Computed values

HSE06 predicts that the (101) surface of FeSnF4 (P-1) (ending in SnF over F, from the bulk band edges) has an ionization potential of 5.03 eV.
r2SCAN gives a (0001) slab of Sr10(PO4)6S (P-3) (top layer Sr, then 3 O, from the bulk band edges) an ionization potential of 4.05 eV.
HSE06 gives a (0 1 0) slab of MnSb2F12 (P-1) (top layer a half layer of F, then Sb, a half layer of F and Mn, from the bulk band edges) an ionization potential of 10.44 eV.
Experimentally, CdS (P63mc) has an ionisation energy of 7.21 eV. r2SCAN+rVV10 gives a (11-20) slab of wurtzite cadmium sulfide (top layer CdS, then CdS, from the bulk band edges) an ionization potential of 6.28 eV.
r2SCAN+rVV10 predicts that a (1 1 0) slab of potassium trisulfide (Cmc21) (top layer K, then S and S, from the bulk band edges) has an ionization potential of 4.02 eV.
r2SCAN gives a (10-10) slab of NiSc7Cl12 (R-3) (top layer Cl, then Cl, Cl, a half layer of Sc, ScCl, Cl, ScCl and NiSc, from the bulk band edges) an ionization potential of 3.81 eV.
HSE06 gives a (0 0 1) slab of Cu2MgSiSe2S2 (C2) (top layer a half layer of Mg, then Se, from the bulk band edges) an ionization potential of 5.67 eV.
When TiO2 (P42/mnm) is measured, the ionisation energy is 7.57 eV (single crystal, (001) face, UPS work function plus XPS valence-band edge). HSE06 predicts that the (001) surface of TiO2(B) (C2/m) (ending in O over O and Ti2O, from the bulk band edges) has an ionization potential of 8.20 eV.
r2SCAN predicts that a (1 1 0) slab of BeCdSi2P4 (I-4) (top layer P, then BeSi, from the bulk band edges) has an ionization potential of 5.85 eV.
r2SCAN gives a (1 1 0) slab of Ag2AsOF5 (Imm2) (top layer F, then Ag, from the bulk band edges) an ionization potential of 6.90 eV.
r2SCAN+rVV10 gives a (1 1 1) slab of Cu2CdSiTe2Se2 (Fmm2) (top layer a half layer of Cd, then Se, from the bulk band edges) an ionization potential of 5.10 eV.
HSE06 predicts that a (0 1 0) slab of K2PdAs2 (Cmcm) (top layer K, then 2 As, from the bulk band edges) has an ionization potential of 2.41 eV.
HSE06 predicts that a (0 0 1) slab of BaFe2(P2O7)2 (P-1) (top layer O, then PO, from the bulk band edges) has an ionization potential of 10.88 eV.
r2SCAN+U predicts that a (3 1 0) slab of Ca2Ni3O8 (C2/m) (top layer O, then O and Ni, from the bulk band edges) has an ionization potential of 5.60 eV.
r2SCAN gives a (1 1 0) slab of Cu2ZnSiSe2S2 (C2) (top layer a half layer of Se, then Zn, from the bulk band edges) an ionization potential of 5.18 eV.
r2SCAN+rVV10 gives the (010) surface of AgZnInSe3 (Cm) (ending in AgZnInSe3 over AgZnInSe3, from the bulk band edges) an ionization potential of 5.28 eV.
HSE06 gives a (0 0 1) slab of MgB2C2 (Cmce) (top layer a half layer of Mg, then BC3, B6C2 and BC3, from the bulk band edges) an ionization potential of 3.74 eV.
r2SCAN predicts that a (1 0 1) slab of Al4C2SeS (I-4) (top layer a half layer of Se, then Al, from the bulk band edges) has an ionization potential of 6.13 eV.
HSE06 gives the (11-1) surface of As4Se2S3 (C2/c) (ending in Se over As, from the bulk band edges) an ionization potential of 5.59 eV.
HSE06 gives a (0 1 0) slab of Sr2YGaS5 (Cmc21) (top layer S, then S, from the bulk band edges) an ionization potential of 7.17 eV.
HSE06 predicts that the (001) surface of Cu2Ga2TeS3 (C2) (ending in Cu over Te, from the bulk band edges) has an ionization potential of 5.50 eV.
r2SCAN predicts that a (1 1 -1) slab of Be2Ge2AsP3 (C2) (top layer GeP, then BeP, from the bulk band edges) has an ionization potential of 5.48 eV.
HSE06 predicts that a (0 1 0) slab of C32H28CaO14PbS4 (C2/m) (top layer 2 O (out of C2O2), then S (out of C2S), 2 H, 2 C (out of C2S), 2 C, 2 H, 2 C (out of C2O2) and 2 C, from the bulk band edges) has an ionization potential of 8.07 eV.
HSE06 gives a (0 0 1) slab of cobaltite (cobalt sulfarsenide) (top layer S, then Co, from the bulk band edges) an ionization potential of 5.59 eV.
HSE06 predicts that a (0 0 1) slab of X2 phase yttrium orthosilicate (top layer Y, then O and O, from the bulk band edges) has an ionization potential of 6.59 eV.
r2SCAN predicts that a (10-11) slab of Ti2FeNiSb2 (R3m) (top layer Ni, then Sb, from the bulk band edges) has an ionization potential of 4.41 eV.
HSE06 gives a (1 1 0) slab of strontium pyroantimonate (Imma) (top layer a half layer of O, then O and 2 O, from the bulk band edges) an ionization potential of 7.47 eV.
r2SCAN+rVV10 gives a (2 1 1) slab of cubic potassium hexachlorotellurate (top layer a half layer of Cl, then KTeCl (out of K2TeCl2) and 4 Cl, from the bulk band edges) an ionization potential of 6.28 eV.
r2SCAN gives a (1 0 1) slab of Na5Al3F14 (P4/mnc) (top layer F, then F, F, Na, NaAl, Na, F, F, F, F, F and F, from the bulk band edges) an ionization potential of 9.37 eV.
r2SCAN predicts that the (100) surface of Ba2ReO5 (Pnma) (ending in BaO2 (out of BaReO2) over O, Re (out of BaReO2) and BaO, from the bulk band edges) has an ionization potential of 2.39 eV.
HSE06 predicts that a (1 0 2) slab of Cu2BeSiS4 (I-42m) (top layer Cu2BeSiS4, then Cu2BeSiS4, from the bulk band edges) has an ionization potential of 6.11 eV.
HSE06 gives a (0 0 1) slab of AgCuInF6 (C2/c) (top layer a half layer of Ag, then F, from the bulk band edges) an ionization potential of 7.26 eV.